## ordered W0.5Mo0.5N (P3m1)
r2SCAN results
remark: doubtful
Fermi velocity averaged over the Fermi surface: 3.654 10⁵ m/s

## Al4P2AsSb (P-42m), -3.6% uniaxial strain along [110]
PBE results
mean ε_trans: 0.867 %

## LiMg2O4 (Imma)
PBE results
remark: doubtful
electronic density of states near the Fermi level (within about 0.4 eV): 0.159 states/eV per atom

## δ-tungsten mononitride (P-6m2), +3.6% uniaxial strain along [1-100]
LDA results
lowest q = 0 optical phonon frequency ν_opt (minus sign if imaginary): 447.8 1/cm

## HfZrTi2O8 (P2)
PBEsol results
lowest q = 0 optical phonon frequency ν_opt (minus sign if imaginary): 108.3 1/cm
⟨ε_∞⟩: 5.357
long-wavelength index of refraction (isotropic average): 2.315

## tetramanganese nitride (Mn4N) (Pm-3m)
PBE results
remark: doubtful
net magnetic moment μ: 0.28 μB/atom
lab value: saturation moment per atom 0.228 μB (fcc)

## cubic sodium tetrathioantimonate, +1% uniaxial strain along [111]
MACE-MPA-0+D3(BJ) (machine-learned potential) results
atomic volume: 22.3 Å3/atom
lab value: unstrained Na3SbS4 (P-421c): volume 23.39 Å³/atom (diffraction)

## α-platinic oxide (P-3m1)
PBE+D3(BJ) results
a-axis length: 3.147 Å
lattice parameter c: 4.145 Å
calculated density: 10.61 g/cc
mean NN distance: 2.045 Å
shortest center-to-vertex distance in the O coordination polyhedron: 2.045 Å
maximum distance from O to its first-shell neighbors: 2.045 Å
lab value: a = 3.08, c = 4.19 Å (hexagonal), density 10.2 g/cm³

## Ba2GaSbO6 (P4/mmm)
PET-OMAD-S (machine-learned potential) results
atomic volume: 13.3 Å3/atom

## Nb3Co3GeSi2 (P-6)
AM05 results
calculated E_g: 0.00 eV

## chalcopyrite zinc germanium diphosphide (I-42d)
PBE results
atomic volume: 20.7 Å3/atom
lab value: volume 20.05 Å³/atom (diffraction)

## CsCl-type YIr
SevenNet-0 (machine-learned potential) results
isotropic shear modulus μ (Hill approximation): 29.98 GPa
E_VRH: 83.27 GPa
elastic stiffness constant C11: 154.8 GPa
elastic stiffness constant C12: 110.0 GPa
elastic stiffness constant C44: 36.42 GPa
isotropic Poisson ratio (VRH): 0.389

## cesium scandium double molybdate (CsScMo2O8) (P-3m1)
r2SCAN results
ΔE_f: -2.60 eV/atom

## ferrous chromate (FeCrO4), 2D sheet, +3% uniaxial strain in its plane, at right angles to a shortest lattice vector, other dimensions held
PBE results
workfunction: 6.99 eV

## B4AlNP4 (R3m)
r2SCAN results
atomic volume: 11.6 Å3/atom

## Al3SbAs2 (P3m1), on the lattice of Ga3SbAs2
PBE0 results
calculated lowest direct bandgap: 1.947 eV

## Zn3SeTe2 (Cmc21), +1.5% biaxial strain in the (001) plane
PBE results
a-axis length: 4.318 Å
b-axis length: 22.38 Å
lattice parameter c: 6.927 Å
calculated density: 5.263 g/cc
mean NN distance: 2.591 Å
shortest center-to-vertex distance in the Te coordination polyhedron: 2.646 Å

## RuCo4Cu (C2/m), +2.4% uniaxial strain along [100]
PBE results
a-axis length: 8.682 Å
b-axis length: 2.552 Å
lattice parameter c: 7.009 Å
calculated density: 9.442 g/cc
mean NN distance: 2.490 Å
shortest center-to-vertex distance in the Ru coordination polyhedron: 2.548 Å

## tetragonal silver indium disulfide
r2SCAN+D3(BJ) results
calculated lowest direct bandgap: 0.838 eV
lab value: band gap 1.9 eV (chalcopyrite, 298 K, low-temperature form)

## B2 LaZn, -2% biaxial strain in the (111) plane
PET-OMAD-S (machine-learned potential) results
lowest q = 0 optical phonon frequency ν_opt (minus sign if imaginary): 113.6 1/cm

## Sn6SiC5 (Cm)
WC results
remark: doubtful: it includes the strain energy of another functional's geometry
ΔE_f: 0.92 eV/atom

## CuWO3 (Pm-3m), on the lattice of LiWO3
PBEsol results
remark: without LO-TO splitting
ω_max(Γ): 670 1/cm

## C36 TiCo2, +1% uniaxial strain along [0001]
MEAM (force field) results
atomic volume: 12.2 Å3/atom
lab value: unstrained TiCo2 (Fd-3m): volume 12.55 Å³/atom (diffraction)

## NbVO5 (Cm), -2.4% biaxial strain in the (001) plane
PBEsol results
a-axis length: 12.01 Å
b-axis length: 3.612 Å
lattice parameter c: 4.095 Å
calculated density: 4.187 g/cc
mean NN distance: 1.752 Å
shortest center-to-vertex distance in the Nb coordination polyhedron: 1.764 Å